Calculated properties

With r²SCAN, we obtain for Ti<sub>2</sub>SnN in R3m an electrical resistivity at 300 K of 22.6 μΩ·cm.
With LDA, we obtain for Sc<sub>3</sub>Zr in Pm-3m a density of states within about 0.2 eV of the Fermi energy of 1.379 states/eV per atom.
With PBEsol, we obtain for Hf2SnN in P63/mmc (on the lattice of Ti2SnN) a basal-plane ρ<sub>e</sub>-ph at 300 K of 8.158 μΩ·cm, a c-axis electron-phonon resistivity at 300 K of 23.90 μΩ·cm, an e-ph coupling constant of 0.357 and an electron mean free path at 300 K of 10.69 nm.
With r²SCAN, we obtain for BaY<sub>2</sub>O<sub>4</sub> (barium yttrium oxide) in Cmcm a formation energy of -3.55 eV per atom.
With optB88-vdW, we obtain for LuNi<sub>4</sub>Ge in F-43m (constrained to the LuNi<sub>4</sub>Sn lattice) a theoretical band gap of 0.00 eV.
Calculations on Mg<sub>2</sub>YPd<sub>3</sub> in P4/mmm with r²SCAN+SOC yield a density of states within about 0.2 eV of the Fermi energy of 0.451 states/eV per atom.
With PBEsol, we obtain for ordered Hg<sub>0.25</sub>Zn<sub>0.75</sub>S in Amm2 a min. optical phonon freq. at Γ (imag. as negative) of 30.49 cm-1, a lattice thermal conductivity (κ<sub>xx</sub> + κ<sub>yy</sub> + κ<sub>zz</sub>)/3 at 300 K of 4.063 W m-1 K-1 and an isotopically pure lattice thermal conductivity κ<sub>pure</sub> at 300 K, averaged over x, y and z of 4.205 W m-1 K-1.
With PBEsol, we obtain for SrReGe in P4/nmm a formation energy of -0.11 eV per atom.
Calculations on In<sub>5</sub>P<sub>3</sub>AsSb in Cm (+2.25% biaxial strain parallel to (001)) with PBEsol yield a min. optical phonon freq. at Γ (imag. as negative) of 42.52 cm-1.
Calculations on Mo<sub>5</sub>Pt in Cmmm (constrained to the V<sub>5</sub>Pt lattice) with r²SCAN yield a theoretical band gap of 0.00 eV.
With HSE06, we obtain for Co4As2P2SeS3 in P1 a cell volume per atom of 14.0 Å³ per atom.
Calculations on Ta<sub>2</sub>AlCo<sub>5</sub> in C222 (+2.4% strain along the [100] axis, no transverse cell relaxation) with r²SCAN yield a ⟨d<sub>NN</sub>⟩ of 2.542 Å, a shortest Al–neighbor distance in the first coordination shell of 2.553 Å and a d<sub>max</sub> from Al to its first coordination shell of 2.768 Å.
With OFR2, we obtain for TiRuPt in P6<sub>3</sub>/mmc a density of states within about 0.2 eV of the Fermi energy of 0.621 states/eV per atom.
With PBEsol, we obtain for LiGaSSe in I212121 a hole eff. mass (directional harmonic avg.) of 0.511 mₑ, a G<sub>Hill</sub> of 19.53 GPa, an aggregate Young's modulus Y (VRH) of 50.80 GPa, a highest zone-center phonon frequency of the computed cell of 371.9 cm-1, a Poisson's ratio from the Hill-averaged bulk and shear moduli of 0.300 and a longitudinal sound speed in the polycrystalline material of 4.322 km s⁻¹.
Calculations on Cs<sub>2</sub>MgH<sub>4</sub> in I4/mmm (-1.2% biaxial strain parallel to (100)) with MACE-MPA-0 (machine-learned potential) yield a cell volume per atom of 19.1 Å³ per atom. As measured, unstrained Cs2MgH4 (Pnma) has a volume of 23.59 Å³/atom (diffraction).
With PBEsol, we obtain for PtAu<sub>3</sub> in C2/m (+2.4% biaxial strain parallel to (001)) a cell volume per atom of 16.6 Å³ per atom.
Calculations on Nb<sub>2</sub>CoIr<sub>3</sub> in R-3m with r²SCAN (remark: doubtful; without LO-TO splitting) yield a highest-frequency Γ mode without LO–TO splitting of 339 cm-1.
With r²SCAN, we obtain for FeCo2Ir6 in P-31m (remark: not the ground state) a density of states within about 0.4 eV of the Fermi energy of 0.950 states/eV per atom, a spin polarization near the Fermi level of -10.09 %, a highest zone-center phonon frequency of the computed cell of 280.6 cm-1, a maximum local spin moment of 3.125 μ_B and a mixing energy relative to FeIr<sub>2</sub> and CoIr<sub>2</sub> in the P-3m1 structure of -13.44 meV/atom.
Calculations on KNaAsH in P3m1 with DSH yield a theoretical minimum direct band gap of 2.315 eV.
With LDA, we obtain for Pb5Se4Te in C2/m (+1.5% uniaxial strain along [001]) an E<sub>strain</sub> of 1.022 meV/atom and a σ<sub>uniaxial</sub> (tensile > 0) of 0.770 GPa.
Calculations on Mg<sub>3</sub>N<sub>2</sub> (trimagnesium dinitride) in P6<sub>3</sub>/mmc with LDA (remark: without LO-TO splitting) yield a highest-frequency Γ mode without LO–TO splitting of 694 cm-1.
With Stillinger-Weber (force field), we obtain for CdHgZnTe<sub>3</sub> in Imm2 a bulk elastic modulus of 46 GPa.
With r²SCAN+D4, we obtain for Na<sub>3</sub>AsS<sub>4</sub> (sodium tetrathioarsenate) in Pmn2<sub>1</sub> (constrained to the Ag<sub>3</sub>AsS<sub>4</sub> lattice) a theoretical band gap of 2.15 eV.
Calculations on MoPt<sub>3</sub>Zn<sub>2</sub> in P4/mmm with r²SCAN yield a density of states within about 0.4 eV of the Fermi energy of 0.424 states/eV per atom.